Computed values

At the r2SCAN meta-GGA level, orthorhombic AlMg6Zn (Cmmm) shows a calculated band gap of 0.00 eV.

At the r2SCAN+SOC level, a (1 0 0) slab of orthorhombic Ir5V (Cmmm) (5.7 Å film) shows a calculated band gap of 0.00 eV.

At the HSE06+D3(BJ) level, triclinic SSi2Te3 (P1) shows a calculated band gap of 1.22 eV.

At the DFT-LDA level, a (10-10) slab of trigonal CN2Zr6 (P-31m) (14.7 Å film) shows a calculated band gap of 0.00 eV.

According to HSE03, a (1 0 1) slab of tetragonal Pt3Rh2 (I4/mmm) (8.1 Å film) has a calculated band gap of 0.00 eV.

According to GGA-PBEsol, monoclinic CaSn2SrZn2 (C2/m) has a calculated band gap of 0.00 eV.

According to GGA-PBEsol, a (0 0 1) slab of orthorhombic CaLaSi2 (Cmcm) (13.1 Å film) has a calculated band gap of 0.00 eV.

According to r2SCAN meta-GGA, monoclinic Cd3Hg2O6Zn (C2/m) has a calculated band gap of 1.02 eV.

At the HSE03+SOC level, a sheet of TiSnSe2Te2 (P2/m) (1 layer) shows a calculated band gap of 0.00 eV.

At the HSE06 hybrid DFT level, the (001) surface of MgAg8Sn2 (C2/m) (12.7 Å film) shows a calculated band gap of 0.00 eV.

At the HSE06 hybrid DFT level, CrRu3 (Imm2) shows a calculated band gap of 0.00 eV.

At the GGA-PBEsol level, the (10-10) surface of Cd5ZnSe6 (P31m) (19.1 Å film) shows a calculated band gap of 1.07 eV.

According to HSE06 hybrid DFT, Rb2BaCd2Se4 (C2/m) has a calculated band gap of 2.23 eV.

At the PBEsol+DMFT level, rhombohedral AlN2Ti (R-3m) shows a calculated band gap of 0.00 eV.

According to AM05, a (10-10) slab of rhombohedral MgPb3S2Se2 (R-3m) (4.7 Å film) has a calculated band gap of 1.65 eV.

According to rev-vdW-DF2, Hf4C3N (P4/mmm) has a calculated band gap of 0.00 eV.

According to r2SCAN+rVV10, a 2D slab of monoclinic I2Sn (C2/m) (1 layer) has a calculated band gap of 2.35 eV. When I2Sn (C2/m) is measured, the optical gap is 2.57 eV (the direct exciton band, at 13 K, by polarised reflectivity, on a single crystal).

According to r2SCAN meta-GGA, a (10-11) slab of rhombohedral AuNi2Sn4 (R-3m) (3.6 Å film) has a calculated band gap of 0.00 eV.

At the GW (G0W0@PBEsol) level, tetragonal BrCl5Rb2Sn (I4mm) shows a calculated band gap of 4.52 eV.

According to HSE06 hybrid DFT, the (010) surface of In2Ga3AsSb4 (Imm2) (4.4 Å film) has a calculated band gap of 1.11 eV.

According to HSE12, Sc4Zn3Al (R-3m) has a calculated band gap of 0.00 eV.

At the HSE12s level, a (1 0 1) slab of tetragonal Au4PtY5 (P4/mmm) (3.5 Å film) shows a calculated band gap of 0.00 eV.

At the HSE06 hybrid DFT level, a film, in (11-20) orientation, of NiPd (about 8 Å thick, with Fe for the outermost Pd) shows a calculated band gap of 0.00 eV.

At the DFT-LDA level, hexagonal N2TeZr2 (P6_3/mmc) shows a calculated band gap of 0.00 eV.